DFT results

Calculations on Cs2CrF5 (space group P4/mmm) (on the lattice of Cs2MoF5) with DFT (PBEsol) yield a computed band gap of 1.04 eV.
With HSE06 hybrid DFT, we obtain for AgCdAlTe$_3$ (space group Cm) a computed band gap of 1.28 eV.
In experiments on Sr2NiWO6 (I4/m), the band gap is 3.3 eV (powder, UV-vis diffuse reflectance). With vdW-DF-cx, we obtain for cubic double perovskite strontium nickel tungstate a computed band gap of 0.87 eV.
Calculations on Ba$_3$SrNb$_2$O$_9$ (space group P$\bar{3}$m1) (under uniaxial strain of +2.4% in the [11$\bar{2}$0] direction) with HSE06 hybrid DFT yield a computed band gap of 4.35 eV.